First-principles data

Q: What does PET-MAD-S 1.6 (machine-learned potential) give for Ag5 F8 Sc1 [C2/m]?
A: The bulk modulus B is 48 GPa.

Q: What does HISS give for Au1 Ba4 Cl2 Cu1 O4 [C2/m]?
A: The bulk modulus B is 48 GPa.

Task: estimate the PBEsol result for TaNb2V2 [Cmcm].
Answer: bulk modulus B 190 GPa

Task: estimate the PET-OMat-S (machine-learned potential) result for Mo1 Ni1 Rh1 [P63/mmc].
Answer: bulk modulus B 240 GPa

Q: What does HSE06 give for Ti2 Zn1 [P-62m] (remark: doubtful: it relaxed to a cell whose proportions differ from the given one's by over 8%)?
A: The bulk modulus B is 113 GPa.

Q: What does PBEsol give for OsRuSe4 [P21/c]?
A: The bulk modulus B is 171 GPa.

Q: What does PBEsol give for Cu2Hg2In2Te3S3 [P1]?
A: The bulk modulus B is 56 GPa.

Task: estimate the PET-MAD-S 1.6 (machine-learned potential) result for C3 Ga5 N1 [P63mc].
Answer: bulk modulus B 150 GPa

Q: What does SevenNet-l3i5 (machine-learned potential) give for Cd1 Mn1 O3 Zn1 [P-3m1] (remark: not the ground state)?
A: The bulk modulus B is 142 GPa.

Q: What does PBEsol give for Ag2 S3 Sn1 Te1 Zn1 [Cm]?
A: The bulk modulus B is 58 GPa.

Task: estimate the PBEsol result for O4 V1 Y1 [P4/nbm].
Answer: bulk modulus B 152 GPa
In the lab, O4 V1 Y1 (I41/amd) shows a bulk modulus of 130 GPa (powder, high-pressure X-ray diffraction in nitrogen).

Task: estimate the SevenNet-l3i5 (machine-learned potential) result for Cd1 P1 Sb3 Si2 Zn1 [P1].
Answer: bulk modulus B 47 GPa

Task: estimate the PET-MAD-S 1.6 (machine-learned potential) result for La1 Pt1 Sc1 Si2 [I-4m2].
Answer: bulk modulus B 95 GPa

Task: estimate the PET-OMat-S (machine-learned potential) result for Au3 Nb1 V3 [P6mm] (remark: not the ground state).
Answer: bulk modulus B 138 GPa

Task: estimate the MACE-MPA-0 (machine-learned potential) result for Ge1 Ir1 [P213].
Answer: bulk modulus B 214 GPa

Q: What does PBEsol give for Al3 As5 B1 Ga1 [R3m]?
A: The bulk modulus B is 77 GPa.